crystal  space group  system  method  result  experimental value
trigonal NbSSe5Ti2  P3m1  -  r2SCAN+rVV10  cell length a 3.506 Å; cell parameter along the c axis 18.25 Å; ρ 5.262 g/cm^3; mean NN distance 2.539 Å; shortest Se nearest-neighbour distance 2.540 Å; d_max from Se to its first coordination shell 2.605 Å  -
trigonal F6GeLiRb  P312  (11-20)-plane biaxial strain: +2%  HSE  cell length a 5.252 Å; cell parameter along the c axis 6.201 Å; ρ 3.185 g/cm^3; mean NN distance 1.949 Å; shortest Li nearest-neighbour distance 2.029 Å; d_max from Li to its first coordination shell 2.085 Å  -
monoclinic Cd3Se2Sn2Te3  C2/m  -  GGA-PBEsol  cell length a 13.98 Å; length of lattice vector b 4.270 Å; cell parameter along the c axis 10.34 Å; ρ 6.944 g/cm^3; mean NN distance 2.870 Å; conventional-cell β 120.2 deg  -
trigonal Cd6S5Se  P31m  -  r²SCAN  cell length a 7.268 Å; cell parameter along the c axis 6.825 Å; ρ 4.861 g/cm^3; mean NN distance 2.556 Å  -
ZrNbSiGe  Pmmm  +0.5% biaxial strain in the (100) plane  r²SCAN  cell length a 3.748 Å; length of lattice vector b 3.843 Å; cell parameter along the c axis 4.878 Å; ρ 6.733 g/cm^3; mean NN distance 2.684 Å; shortest Si nearest-neighbour distance 2.684 Å  -
orthorhombic Cu2Lu3MgRh3  Amm2  (001)-plane biaxial strain: -1.6%  r²SCAN  cell length a 3.860 Å; length of lattice vector b 11.64 Å; cell parameter along the c axis 7.069 Å; ρ 10.30 g/cm^3; mean NN distance 2.646 Å; shortest Rh nearest-neighbour distance 2.541 Å  -
Ta7Mo  R-3m  -  r²SCAN  cell length a 4.637 Å; cell parameter along the c axis 22.87 Å; ρ 15.94 g/cm^3; mean NN distance 2.813 Å; shortest Mo nearest-neighbour distance 2.797 Å; d_max from Mo to its first coordination shell 2.823 Å  -
tetragonal Ag2As2Ba  I4/mmm  -  r²SCAN  cell length a 4.571 Å; cell parameter along the c axis 11.26 Å; ρ 7.100 g/cm^3; mean NN distance 2.835 Å; shortest Ba nearest-neighbour distance 3.485 Å; d_max from Ba to its first coordination shell 3.625 Å  a = 4.603, c = 10.867 Å (single crystal, 295 K, single-crystal and powder X-ray diffraction)
CdSiP2  I-42d  -  r²SCAN  cell length a 5.693 Å; cell parameter along the c axis 10.47 Å; ρ 3.962 g/cm^3; mean NN distance 2.332 Å  a = 5.678, c = 10.431 Å (chalcopyrite, 298 K), density = 3.97 g/cm³ (chalcopyrite, pycnometric)
orthorhombic Al8Cu3Ti  C222  at 12 gigapascals  r²SCAN  cell length a 4.835 Å; length of lattice vector b 8.636 Å; cell parameter along the c axis 8.056 Å; ρ 4.485 g/cm^3; mean NN distance 2.469 Å; shortest Ti nearest-neighbour distance 2.418 Å  -
CsH5P2O8  P-1  -  r²SCAN  cell length a 6.811 Å; length of lattice vector b 7.789 Å; cell parameter along the c axis 8.121 Å; ρ 2.814 g/cm^3; mean NN distance 1.323 Å; shortest H nearest-neighbour distance 0.971 Å  -
orthorhombic As2MgSn2  Cmc21  -  GGA-PBEsol  cell length a 4.416 Å; length of lattice vector b 16.21 Å; cell parameter along the c axis 6.679 Å; ρ 5.719 g/cm^3; mean NN distance 2.774 Å; shortest As nearest-neighbour distance 2.692 Å  -
AgAuAl2O4  P-6m2  -  r²SCAN  cell length a 2.890 Å; cell parameter along the c axis 12.24 Å; ρ 7.931 g/cm^3; mean NN distance 1.967 Å  -
tetragonal AuCl6CuK2  I4/mmm  (001)-plane biaxial strain: +0.5%  HSE  cell length a 7.204 Å; cell parameter along the c axis 10.66 Å; ρ 3.311 g/cm^3; mean NN distance 2.531 Å; shortest K nearest-neighbour distance 3.638 Å; d_max from K to its first coordination shell 3.693 Å  -
trigonal Al3Ga5Se5Te3  P3m1  at 1 gigapascals  HSE06+D3  cell length a 3.850 Å; cell parameter along the c axis 32.64 Å; ρ 4.784 g/cm^3; mean NN distance 2.490 Å; shortest Te nearest-neighbour distance 2.600 Å; d_max from Te to its first coordination shell 2.602 Å  -
tetragonal GeO4Si  I-4  -  HSE  cell length a 5.041 Å; cell parameter along the c axis 7.471 Å; ρ 2.881 g/cm^3  -